We ran HSE06 on Ir₃CoNb₂ (R3̄m) (remark: doubtful: the cell isn't fully relaxed) and found that its magnetic moment per atom is 0.59 μ_B/atom.

When Au₆Cs₂Se₃S (Cm) is calculated with PBEsol, the directionally averaged hole effective mass (harmonic mean) is 0.405 m_e, the arithmetic mean of the Voigt and Reuss shear moduli is 5.89 GPa, the VRH Young's modulus is 15.30 GPa, the Voigt-Reuss-Hill Poisson ratio ν_VRH is 0.300 and the longitudinal sound velocity vl (polycrystalline) is 1.596 km s⁻¹.

When Y₂S₃ (P3̄m1) is calculated with rVV10, the volume per atom is 25.5 Å3/atom. Experiment gives Y2S3 (P21/m) a volume of 23.57 Å³/atom (293 K, diffraction).

We ran PET-OMat-S+D3(BJ) (machine-learned potential) on Be₂Cd₃S₄Te (R3m) and found that its lowest optical-branch frequency at the BZ center (negative for an imaginary mode) is 23.27 1/cm.

When fluorite-type SrF₂ is calculated with PBEsol, the calculated energy gap is 6.87 eV.

We ran PBEsol on NiCo₂W (I4/mmm) and found that its elastic Debye temperature θD is 474.8 K.

We ran HSE06 on HfLiCsF₆ (P312) and found that its calculated energy gap is 9.14 eV.

We ran PBEsol on InGa3P2Sb2 (P3m1) and found that its N(E) within ~0.2 eV of EF is 0.046 states/eV per atom.

We ran PBEsol+SOC on Heusler Co₂MnSi and found that its N(E) within ~0.2 eV of EF is 0.301 states/eV per atom, its highest spin magnetic moment among all atomic sites is 2.944 μ_B and its largest single-atom μ_orb (magnitude) is 0.027 μ_B. Experiment gives Co2MnSi (Fm-3m) an ordered moment of 3.6 μB (L21, for Mn).

We ran PBEsol on InAsSSe₃ (P1) and found that its ΔHf is -0.16 eV/atom.

We ran PBEsol on Hg₃Cd₂MgTe₆ (P3m1) and found that its arithmetic mean of the Voigt and Reuss shear moduli is 13.23 GPa, its VRH Young's modulus is 35.78 GPa, its elastic constant C11 is 62.85 GPa, its elastic constant C12 is 32.29 GPa, its elastic constant C13 is 27.41 GPa and its elastic constant C33 is 64.30 GPa.

We ran LDA on PbGe₂F₆ (C2/m) and found that its lowest optical-branch frequency at the BZ center (negative for an imaginary mode) is -63.48 1/cm.